DFT results

| Crystal | Symmetry | System | Functional | Cell volume per atom [Å^3/atom] | expt. |
|---|---|---|---|---|---|
| LaZn | Pm-3m | - | LDA | 24.1 | volume = 26.37 Å³/atom (diffraction) |
| antifluorite Li2Te | Fm-3m | -1.2% uniaxial strain along [111] | vdW-DF | 24.4 | unstrained Li2Te (Fm-3m): volume = 22.93 Å³/atom (diffraction) |
| Na₄HF₃ | Pm-3m | - | PBE | 13.3 | - |
| beta-cristobalite SiO2 | I-42d | at 4 GPa | non-SCC DFTB (tight binding) | 12.0 | SiO2 (P3121) at ambient pressure: volume = 12.62 Å³/atom (diffraction) |
| iridium disulfide (IrS₂) | P4₂/mnm | - | LDA | 17.1 | IrS2 (Pnma): volume = 16.54 Å³/atom (diffraction) |
| zinc-blende ZnS | F-43m | -1% uniaxial strain along [110] | PBE+D3 | 19.3 | unstrained ZnS (F-43m): volume = 20.51 Å³/atom (diffraction) |
| gamma-vanadium dihydride | Fm-3m | - | PBE | 6.2 | volume = 6.49 Å³/atom (diffraction) |
| indium nitride (InN) | - | -2.4% (0001) biaxial strain | PET-OMat-S (machine-learned potential) | 15.6 | unstrained InN (P63mc): volume = 15.39 Å³/atom (diffraction) |